Relaxed structures from a DFT study of Nb on Zr's site in ZrSiO4 (I41/amd)

They can include metastable forms and reference structures, such as a clean host or a free molecule. Learned potentials proposed many of the starting structures, and made any amorphous part.

A periodic cell (NbO64Si16Zr15, charge -1), relaxed in DD-RSH-CAM with forces of up to 0.13 eV/Å left:
96
Lattice="6.6226 -6.6226 5.988 6.6226 6.6226 5.988 -6.6226 -6.6226 5.988" pbc="T T T"
O -1.211 -1.656 2.669
O 1.211 -1.656 2.669
Si 0 -1.657 3.742
Zr 3.312 1.656 3.74
O 3.294 -2.864 4.155
O 3.294 -0.449 4.155
O 0 -2.868 4.814
O 0 -0.445 4.814
Zr 0 -4.967 5.237
Si 3.287 -1.656 5.238
O -4.508 -4.979 5.655
O -2.097 -4.968 5.665
O 2.098 -4.968 5.664
O 4.508 -4.979 5.654
O 2.098 1.655 5.664
O 4.509 1.666 5.654
O 2.062 -1.656 6.299
O 4.45 -1.657 6.33
Si -3.308 -4.971 6.736
Si 3.308 -4.972 6.736
Nb 6.624 -1.656 6.736
Si 3.308 1.658 6.735
Zr 6.624 4.965 6.721
Zr 0 -1.657 6.75
O 6.622 -3.829 7.141
O 6.623 0.516 7.141
O 0.001 -6.181 7.16
O 6.622 -6.218 7.173
O 0 -3.766 7.163
O 6.623 2.905 7.173
O -3.311 -6.183 7.807
O 3.312 -6.182 7.807
O -3.299 -3.771 7.817
O 3.3 -3.771 7.817
O 3.3 0.458 7.817
O 3.312 2.869 7.807
Zr -3.312 -8.279 8.234
Zr 3.312 -8.28 8.236
Si 0 -4.975 8.24
Si 6.623 -4.992 8.233
Zr 3.339 -1.656 8.203
Si 6.623 1.679 8.233
O -1.208 -8.279 8.655
O 1.209 -8.279 8.655
O -1.213 -1.656 8.658
O 1.213 -1.656 8.657
O 5.415 -1.657 8.654
O 7.83 -1.657 8.653
O -1.211 -4.979 9.31
O 1.211 -4.979 9.31
O 5.415 -4.986 9.316
O 7.83 -4.986 9.317
O 5.416 1.673 9.316
O 7.83 1.673 9.317
Si 0 -8.279 9.737
Zr 3.309 -4.967 9.731
Si 0 -1.657 9.73
Si 6.623 -1.657 9.722
Zr 3.311 1.654 9.731
Zr 9.935 1.654 9.728
O 3.33 -9.487 10.143
O 3.33 -7.072 10.143
O 3.323 -2.869 10.15
O 9.923 -2.868 10.15
O 9.924 -0.445 10.15
O 3.322 -0.444 10.15
O 0 -9.486 10.806
O 0 -7.073 10.806
O 0 -2.87 10.802
O 6.623 -2.864 10.804
O 0 -0.444 10.802
O 6.623 -0.449 10.804
Si 3.336 -8.279 11.226
Zr 6.623 -4.968 11.225
Si 3.318 -1.656 11.219
Si 9.928 -1.656 11.22
Zr 0.001 -11.563 11.258
Zr 0.002 -4.995 11.26
O 2.115 -4.956 11.643
O 4.526 -4.968 11.653
O 2.173 -8.279 12.318
O 4.562 -8.279 12.286
O 2.111 -1.657 12.297
O 4.524 -1.657 12.299
O 8.722 -1.656 12.3
O 11.136 -1.656 12.297
Si 3.315 -4.965 12.724
Zr 6.623 -1.657 12.725
O 6.623 -3.755 13.148
O 6.623 -6.169 13.151
O 3.323 -6.166 13.805
O 3.312 -3.753 13.795
Zr 3.284 -8.28 14.188
Si 6.623 -4.961 14.228
O 5.411 -4.957 15.298
O 7.835 -4.957 15.298

A periodic cell (NbO64Si16Zr15, charge -1, net moment 2 μB), relaxed in DD-RSH-CAM with forces of up to 0.12 eV/Å left:
96
Lattice="6.6226 -6.6226 5.988 6.6226 6.6226 5.988 -6.6226 -6.6226 5.988" pbc="T T T"
O -1.217 -1.663 2.678
O 1.218 -1.664 2.678
Si 0 -1.664 3.739
Zr 3.321 1.659 3.741
O 3.321 -2.865 4.167
O 3.327 -0.45 4.164
O 0 -2.874 4.81
O 0 -0.457 4.819
Zr 0 -4.968 5.239
Si 3.325 -1.656 5.249
O 4.507 1.67 5.648
O -4.514 -4.98 5.652
O -2.101 -4.966 5.662
O 2.103 -4.966 5.661
O 4.516 -4.979 5.654
O 2.097 1.653 5.667
O 2.093 -1.655 6.303
O 4.499 -1.653 6.347
Si -3.314 -4.969 6.734
Si 3.314 -4.968 6.735
Zr 0 -1.658 6.732
Si 3.311 1.657 6.734
Zr 6.623 4.948 6.725
Nb 6.621 -1.759 6.88
O 6.628 -3.872 7.134
O -0.001 -3.751 7.135
O 6.62 0.484 7.105
O 0.003 -6.167 7.171
O 6.622 -6.248 7.18
O 6.624 2.892 7.184
O -3.309 -6.179 7.808
O 3.31 -6.178 7.809
O -3.324 -3.762 7.81
O 3.325 -3.761 7.809
O 3.306 0.454 7.816
O 3.317 2.865 7.811
Zr -3.308 -8.28 8.235
Zr 3.308 -8.28 8.235
Si 6.624 -5.032 8.24
Si 0.001 -4.944 8.231
Zr 3.321 -1.656 8.221
Si 6.623 1.644 8.213
O -1.21 -8.301 8.627
O 1.211 -8.312 8.627
O -1.209 -1.654 8.648
O 1.209 -1.653 8.649
O 5.397 -1.666 8.722
O 7.848 -1.648 8.722
O 5.416 -4.996 9.319
O 7.831 -5 9.319
O -1.228 -4.899 9.276
O 1.229 -4.893 9.275
O 5.418 1.642 9.307
O 7.827 1.639 9.308
Si 0.001 -8.247 9.718
Zr 3.301 -4.964 9.729
Si 0 -1.649 9.728
Zr 3.313 1.656 9.73
Zr 9.933 1.656 9.73
Si 6.623 -1.661 9.769
O 9.932 -2.862 10.15
O 3.306 -9.488 10.155
O 3.293 -7.073 10.152
O 3.309 -2.864 10.151
O 3.305 -0.444 10.153
O 9.947 -0.443 10.154
O 0.011 -6.913 10.575
O -0.007 -9.442 10.8
O 0 -2.852 10.807
O 6.629 -2.876 10.831
O 0 -0.432 10.794
O 6.616 -0.45 10.836
Zr 0 -11.559 11.236
Si 3.298 -8.28 11.237
Zr 0.001 -4.999 11.223
Zr 6.623 -4.976 11.233
Si 3.31 -1.656 11.224
Si 9.936 -1.655 11.224
O 2.116 -4.952 11.637
O 4.525 -4.969 11.654
O 2.123 -8.283 12.334
O 4.531 -8.275 12.291
O 2.106 -1.657 12.304
O 4.519 -1.658 12.297
O 8.726 -1.652 12.297
O 11.139 -1.661 12.304
Si 3.312 -4.966 12.722
Zr 6.623 -1.66 12.741
O 6.62 -3.767 13.143
O 6.624 -6.177 13.151
O 3.317 -6.169 13.803
O 3.307 -3.758 13.8
Zr 3.301 -8.278 14.207
Si 6.622 -4.965 14.224
O 5.412 -4.96 15.295
O 7.832 -4.956 15.296

A periodic cell (NbO64Si16Zr15, charge -1, net moment 2 μB), relaxed in HSE06:
96
Lattice="6.6226 -6.6226 5.988 6.6226 6.6226 5.988 -6.6226 -6.6226 5.988" pbc="T T T"
O -1.224 -1.663 2.676
O 1.225 -1.663 2.676
Si 0 -1.664 3.738
Zr 3.321 1.658 3.741
O 3.321 -2.873 4.168
O 3.332 -0.443 4.165
O 0 -2.882 4.809
O 0 -0.449 4.819
Zr 0 -4.968 5.235
Si 3.332 -1.656 5.251
O 4.515 1.673 5.647
O -4.522 -4.982 5.652
O -2.094 -4.965 5.661
O 2.094 -4.965 5.661
O 4.523 -4.981 5.653
O 2.091 1.653 5.666
O 2.089 -1.653 6.303
O 4.514 -1.655 6.349
Si -3.314 -4.969 6.734
Si 3.314 -4.969 6.734
Zr 0 -1.659 6.73
Si 3.312 1.658 6.734
Zr 6.623 4.945 6.725
Nb 6.623 -1.762 6.885
O 6.626 -3.868 7.133
O -0.001 -3.745 7.131
O 6.621 0.466 7.096
O 6.622 -6.253 7.175
O 0.002 -6.176 7.173
O 6.624 2.89 7.183
O -3.308 -6.186 7.809
O 3.308 -6.186 7.81
O -3.327 -3.754 7.809
O 3.328 -3.754 7.808
O 3.304 0.447 7.815
O 3.317 2.873 7.812
Zr -3.306 -8.28 8.237
Zr 3.306 -8.28 8.236
Si 6.623 -5.034 8.24
Si 0.001 -4.944 8.231
Zr 3.321 -1.655 8.222
Si 6.623 1.632 8.21
O -1.216 -8.312 8.634
O 1.216 -8.318 8.633
O -1.216 -1.655 8.646
O 1.217 -1.655 8.647
O 5.39 -1.653 8.717
O 7.855 -1.645 8.718
O 5.408 -4.995 9.319
O 7.839 -4.997 9.319
O -1.235 -4.89 9.276
O 1.237 -4.886 9.275
O 5.41 1.635 9.305
O 7.835 1.633 9.305
Si 0.001 -8.248 9.729
Zr 3.302 -4.965 9.729
Si 0 -1.649 9.727
Zr 3.315 1.656 9.73
Zr 9.931 1.656 9.729
Si 6.623 -1.658 9.767
O 3.314 -2.871 10.15
O 9.93 -2.871 10.149
O 3.305 -9.495 10.156
O 3.29 -7.065 10.152
O 3.303 -0.436 10.152
O 9.946 -0.435 10.153
O 0.005 -6.902 10.576
O -0.003 -9.443 10.822
O 0 -2.859 10.807
O 6.626 -2.882 10.828
O 0 -0.425 10.793
O 6.62 -0.442 10.838
Zr 0 -11.563 11.234
Si 3.291 -8.279 11.239
Zr 0 -4.992 11.221
Zr 6.623 -4.977 11.231
Si 3.311 -1.655 11.224
Si 9.935 -1.655 11.224
O 2.108 -4.949 11.636
O 4.532 -4.97 11.654
O 2.109 -8.282 12.337
O 4.534 -8.274 12.291
O 2.1 -1.658 12.304
O 4.528 -1.657 12.298
O 8.718 -1.653 12.297
O 11.146 -1.66 12.304
Si 3.311 -4.965 12.722
Zr 6.623 -1.659 12.744
O 6.621 -3.76 13.14
O 6.624 -6.185 13.151
O 3.318 -6.176 13.803
O 3.306 -3.75 13.8
Zr 3.302 -8.277 14.209
Si 6.623 -4.964 14.224
O 5.405 -4.953 15.296
O 7.84 -4.951 15.296

A periodic cell (NbO64Si16Zr15, charge -1, net moment 2 μB), relaxed in DD-RSH-CAM with forces of up to 0.17 eV/Å left:
96
Lattice="6.6226 -6.6226 5.988 6.6226 6.6226 5.988 -6.6226 -6.6226 5.988" pbc="T T T"
O -1.209 -1.657 2.668
O 1.207 -1.656 2.667
Si -0.001 -1.657 3.745
Zr 3.313 1.662 3.742
O 3.298 -2.864 4.156
O 3.301 -0.45 4.156
O -0.002 -2.873 4.806
O -0.001 -0.44 4.806
Zr 0.001 -4.972 5.238
Si 3.273 -1.657 5.242
O -4.515 -4.965 5.66
O -2.1 -4.967 5.661
O 2.101 -4.967 5.662
O 4.516 -4.962 5.659
O 4.517 1.649 5.661
O 2.101 1.653 5.661
O 2.048 -1.655 6.292
O 4.432 -1.66 6.349
Nb 6.598 -1.656 6.564
Si -3.309 -4.967 6.737
Si 3.31 -4.967 6.737
Si 3.31 1.653 6.737
Zr 6.623 4.966 6.74
Zr -0.004 -1.656 6.751
O 6.62 -3.775 7.119
O 6.628 0.462 7.119
O -0.002 -6.175 7.167
O 6.625 -6.183 7.167
O 0.001 -3.763 7.157
O 6.622 2.87 7.167
O -3.313 -6.18 7.808
O 3.314 -6.18 7.808
O -3.297 -3.769 7.821
O 3.299 -3.769 7.821
O 3.299 0.455 7.82
O 3.314 2.866 7.808
Zr -3.316 -8.28 8.228
Zr 3.316 -8.279 8.231
Si 0 -4.964 8.238
Si 6.623 -4.949 8.22
Zr 3.353 -1.656 8.232
Si 6.624 1.636 8.22
O -1.213 -8.285 8.621
O 1.212 -8.274 8.621
O -1.209 -1.656 8.661
O 1.213 -1.657 8.662
O 7.907 -1.664 8.797
O 5.373 -1.65 8.762
O -1.21 -4.961 9.31
O 1.211 -4.964 9.31
O 5.416 -4.953 9.304
O 7.83 -4.95 9.304
O 5.416 1.638 9.304
O 7.831 1.64 9.305
Si -0.001 -8.279 9.682
Zr 3.311 -4.963 9.731
Si 0.002 -1.657 9.732
Si 6.629 -1.657 9.749
Zr 9.935 1.648 9.729
Zr 3.311 1.65 9.73
O 3.314 -9.485 10.148
O 3.317 -7.072 10.148
O 3.291 -2.875 10.166
O 9.971 -2.878 10.172
O 3.287 -0.438 10.166
O 9.967 -0.436 10.171
O 0.01 -9.501 10.732
O -0.009 -7.057 10.731
O 0.001 -2.865 10.813
O 6.616 -2.867 10.842
O 0.001 -0.448 10.812
O 6.625 -0.446 10.842
Zr 0.002 -11.585 11.236
Si 3.334 -8.279 11.236
Zr 0.001 -4.973 11.237
Zr 6.623 -4.964 11.226
Si 3.302 -1.656 11.225
Si 9.948 -1.657 11.227
O 2.109 -4.971 11.647
O 4.523 -4.969 11.65
O 2.173 -8.276 12.343
O 4.566 -8.281 12.28
O 2.099 -1.657 12.309
O 4.511 -1.654 12.297
O 8.737 -1.659 12.297
O 11.15 -1.655 12.313
Si 3.314 -4.969 12.725
Zr 6.623 -1.657 12.704
O 6.621 -6.173 13.146
O 6.626 -3.761 13.155
O 3.326 -6.166 13.81
O 3.309 -3.755 13.795
Zr 3.271 -8.279 14.222
Si 6.624 -4.971 14.226
O 5.414 -4.97 15.298
O 7.834 -4.976 15.297
